First-principles data

[r2SCAN] monoclinic CaFe2S4 (P2_1/c): calculated Eg^dir = 1.14 eV
[r2SCAN] tetragonal SiAs2O5 (I-4): average volume per atom = 31.2 Å³ per atom
[r2SCAN+D3] orthorhombic TeSe2 (P2_12_12): average volume per atom = 30.1 Å³ per atom
[r2SCAN] rock-salt MnO (Fm-3m): E_f = -1.87 eV atom⁻¹; vs measured: formation enthalpy -384.9 kJ/mol (298 K, nonstoichiometric compound)
[r2SCAN] tetragonal Ca2EuUN4 (I4/mmm) (remark: the magnetic order is undecided): site magnetic moment (max.) = 6.45 Bohr magnetons, Js = 0.67 T, unsigned degree of spin polarisation at EF = 100 %, energetic preference for ferromagnetism over the lowest-lying alternative ordering = 2 meV per magnetic atom
[r2SCANh] trigonal Li3TlO2 (P-3m1): average volume per atom = 11.8 Å³ per atom
[r2SCAN+rVV10] K2PdI6 (P4/mnc): average volume per atom = 36.5 Å³ per atom
[PBE] LiReO4 (Cm): net magnetic moment μ = 0.00 μB per atom
[PBE force theorem] NaFeO2 (Pna21), transition: Néel: Curie–Weiss temperature from the magnetic force theorem = -1968 K, spin-wave bandwidth (magnetic force theorem) = 330 meV, force-theorem magnon velocity = 99.3 km/s
[r2SCAN+U+rVV10] triclinic RbMnF4 (P-1): average volume per atom = 14.4 Å³ per atom; vs measured: RbMnF4 (P21/c): volume 15.33 Å³/atom (293 K, diffraction)
[r2SCAN0] CsCl-type RbBr (Pm-3m): calculated band-gap energy = 6.41 eV; vs measured: RbBr (rocksalt, Fm-3m): band gap 7.4 eV
[r2SCAN with independent particles and HSE06's gap, at long wavelengths] tetragonal ThTiO4 (I4_1/amd), gap: HSE06, wavelength: 589, thickness: 500: independent-particle refractive index in the long-wavelength limit = 1.99, long-wavelength birefringence in the independent-particle approximation = 0.148
[r2SCAN] cubic Li3ScO3 (Pm-3m): average volume per atom = 10.3 Å³ per atom
[PBE] orthorhombic Sc2Pt3Si2 (Pbam): D_calc = 10.65 g cm⁻³, energy relative to competing phases = -30 meV per atom, E_coh = 6.05 eV atom⁻¹, density of states at the Fermi level = 0.18 per eV per atom
[r2SCAN+rVV10] La2FeGaN4 (C2): D_calc = 6.70 g cm⁻³, energy relative to competing phases = 203 meV per atom, E_coh = 5.37 eV atom⁻¹
[r2SCAN] tetragonal La2ThTi2N6 (I4/mmm), nonmagnetic calculation: modulus of rigidity = 95 GPa, elastic modulus = 242 GPa